Calculated properties

We ran DFT (r2SCAN) on Hg2Ca (P6/mmm) and found that its formation energy is -0.53 eV per atom. As measured, Hg2Ca (phase not stated) has a formation enthalpy of -0.584 eV/atom (298 K, Knudsen effusion mass spectrometry).
When LaKO2 (R-3m) is calculated with hybrid DFT (HSE06), the theoretical minimum direct band gap is 5.23 eV.
We ran DFT (r2SCAN) on V2MnTe3 (P-3m1) and found that its magnetization M is 0.00 Bohr magnetons per atom.
We ran DFT (PBE) on FeCaSrH6 (F-43m) and found that its cell volume per atom is 10.6 Å³/atom.
When LiGe2 (F-43m) is calculated with DFT (r2SCAN), the magnetization M is 0.00 Bohr magnetons per atom.
When tetragonal scheelite VBiO4 (I4_1/a) is calculated with r2SCAN+U, the K0 is 139 GPa. In the lab, VBiO4 (C2/c) shows a bulk modulus of 150 GPa.
When DyAl(BO3)2 (C2) is calculated with r2SCAN+rVV10, the shear modulus μ is 49 GPa and the E-modulus is 127 GPa.
When NiZnTl2F6 (P4/mmm) is calculated with r2SCAN+U, the cell volume per atom is 13.8 Å³/atom.
When Eu5Nb4O20As (C2/c) is calculated with DFT (r2SCAN), the ρ is 6.66 g/cc, the formation energy with respect to competing phases is 0 meV per atom and the energy of cohesion is 6.20 eV per atom.
We ran hybrid DFT (HSE06) on PbSrBa (F-43m) and found that its theoretical band gap is 0.45 eV.
We ran DFT (PBE) on ZrC (P6_3/mmc) and found that its cell volume per atom is 13.0 Å³/atom. Experimentally, ZrC (Fm-3m) has a volume of 12.98 Å³/atom (298 K, diffraction).
We ran r2SCAN+rVV10 on ZrRaS3 (Pm-3m) and found that its theoretical band gap is 0.84 eV.